Simulation summary

RbVN$_2$ (I$\bar{4}$2d) was studied in r2SCAN (remark: doubtful), where its mean electronic dielectric constant ε$_∞$ equals 11.32 and its static refractive index n(0) averaged over directions equals 3.365.
Cs$_4$H$_4$SeS$_3$ (Cm) was studied in PBEsol, where its mean electronic dielectric constant ε$_∞$ equals 3.036 and its static refractive index n(0) averaged over directions equals 1.742.
LiICl$_2$ (P6$_3$/mmc) was studied in PBEsol+D4 (remark: doubtful), where its mean electronic dielectric constant ε$_∞$ equals 4.204 and its static refractive index n(0) averaged over directions equals 2.050.
Within PBEsol, RbMgAsBr$_3$Cl$_3$ (P1) is found to have a mean electronic dielectric constant ε$_∞$ of 3.413 and a static refractive index n(0) averaged over directions of 1.847.
Within PBEsol, Ga$_2$Al$_4$P$_3$As$_3$ (P$\bar{4}$m2) (remark: doubtful) is found to have a mean electronic dielectric constant ε$_∞$ of 9.777, a directionally averaged lattice thermal conductivity κ$_L$ at 300 K of 29.85 W/m·K, a κ$_L$ (⊥ c, 300 K) of 35.10 W/m·K, a c-axis lattice thermal conductivity at 300 K of 19.33 W/m·K, an average lattice thermal conductivity of the isotopically pure crystal at 300 K of 30.25 W/m·K and a static refractive index n(0) averaged over directions of 3.127.
Zn$_3$SeTe$_2$ (Imm2) was studied in PBEsol (remark: doubtful), where its mean electronic dielectric constant ε$_∞$ equals 8.646, its directionally averaged lattice thermal conductivity κ$_L$ at 300 K equals 11.58 W/m·K, its average lattice thermal conductivity of the isotopically pure crystal at 300 K equals 11.98 W/m·K and its static refractive index n(0) averaged over directions equals 2.941.
CuK4RbO2Te (No. 123) was studied in PBEsol (remark: doubtful), where its mean electronic dielectric constant ε$_∞$ equals 3.493 and its static refractive index n(0) averaged over directions equals 1.869.
MgZn$_3$SeS$_2$Te (Amm2) was studied in r2SCAN, where its mean electronic dielectric constant ε$_∞$ equals 5.755 and its static refractive index n(0) averaged over directions equals 2.399.
Within PBEsol, Cs2K2BeAs2 (R-3m) (remark: doubtful) is found to have a mean electronic dielectric constant ε$_∞$ of 5.024, a directionally averaged lattice thermal conductivity κ$_L$ at 300 K of 0.586 W/m·K, a κ$_L$ (⊥ c, 300 K) of 0.647 W/m·K, a c-axis lattice thermal conductivity at 300 K of 0.464 W/m·K, an average lattice thermal conductivity of the isotopically pure crystal at 300 K of 0.586 W/m·K and a static refractive index n(0) averaged over directions of 2.241.
Within PBEsol, ZrTiPt$_2$Si$_2$ (P$\bar{4}$m2) (-1.6% isotropic strain within the (100) plane) (remark: doubtful) is found to have a mean electronic dielectric constant ε$_∞$ of 17.22 and a static refractive index n(0) averaged over directions of 4.150.
KAg$_2$PO$_3$S (Cm) was studied in PBEsol, where its mean electronic dielectric constant ε$_∞$ equals 4.848 and its static refractive index n(0) averaged over directions equals 2.202.
BaCaI4 (Cmmm) was studied in PBEsol, where its mean electronic dielectric constant ε$_∞$ equals 3.593 and its static refractive index n(0) averaged over directions equals 1.895.
Within PBEsol, Li$_2$HfO$_3$ (C2/m) is found to have a mean electronic dielectric constant ε$_∞$ of 3.873 and a static refractive index n(0) averaged over directions of 1.968.
Within PBEsol, Cd3HgZn3S7 (R3m) (remark: doubtful) is found to have a mean electronic dielectric constant ε$_∞$ of 7.019, a directionally averaged lattice thermal conductivity κ$_L$ at 300 K of 2.782 W/m·K, a κ$_L$ (⊥ c, 300 K) of 3.404 W/m·K, a c-axis lattice thermal conductivity at 300 K of 1.540 W/m·K, an average lattice thermal conductivity of the isotopically pure crystal at 300 K of 2.850 W/m·K and a static refractive index n(0) averaged over directions of 2.649.
OsRuAs$_4$ (P2/m) was studied in PBEsol (remark: doubtful), where its mean electronic dielectric constant ε$_∞$ equals 21.40, its directionally averaged lattice thermal conductivity κ$_L$ at 300 K equals 30.61 W/m·K, its average lattice thermal conductivity of the isotopically pure crystal at 300 K equals 31.85 W/m·K and its static refractive index n(0) averaged over directions equals 4.626.
When CdSe0.75S0.25 (alloy, P63mc) is measured, the refractive index is 2.38 (film, transmission). Within PBEsol, Cd4SSe3 (I-42m) (remark: doubtful) is found to have a mean electronic dielectric constant ε$_∞$ of 7.728 and a static refractive index n(0) averaged over directions of 2.780.
Fr$_3$HF$_2$ (P$\bar{3}$m1) was studied in PBEsol, where its mean electronic dielectric constant ε$_∞$ equals 2.946, its static refractive index n(0) averaged over directions equals 1.716 and its n$_e$ − n$_o$ equals 0.005.
Within PBEsol, BaMgZnSe$_3$ (Cmcm) is found to have a mean electronic dielectric constant ε$_∞$ of 6.714 and a static refractive index n(0) averaged over directions of 2.591.
LaAg5F8 (I-4m2) was studied in PBEsol (remark: doubtful), where its mean electronic dielectric constant ε$_∞$ equals 3.906 and its static refractive index n(0) averaged over directions equals 1.976.
Within PBEsol, K$_4$InI$_3$Br$_2$ (C2/m) is found to have a mean electronic dielectric constant ε$_∞$ of 3.553 and a static refractive index n(0) averaged over directions of 1.885.
LuMgNO (P4/mmm) (+3% biaxial strain in the (110) plane) was studied in PBEsol (remark: doubtful: two programs disagree under PBEsol), where its mean electronic dielectric constant ε$_∞$ equals 7.268 and its static refractive index n(0) averaged over directions equals 2.696.
CsScTe$_2$ (R$\bar{3}$m) was studied in PBEsol (remark: doubtful), where its mean electronic dielectric constant ε$_∞$ equals 8.562 and its static refractive index n(0) averaged over directions equals 2.926.
Experiment gives MgGeO3 (phase not stated) a refractive index of 1.759 (at 589 nm, greatest principal value). Within HLE16, MgGeO$_3$ (P2$_1$/m) is found to have a mean electronic dielectric constant ε$_∞$ of 2.642 and a static refractive index n(0) averaged over directions of 1.625.
Within PBEsol, LaPdSb (F$\bar{4}$3m) (remark: doubtful) is found to have a mean electronic dielectric constant ε$_∞$ of 18.52 and a static refractive index n(0) averaged over directions of 4.303.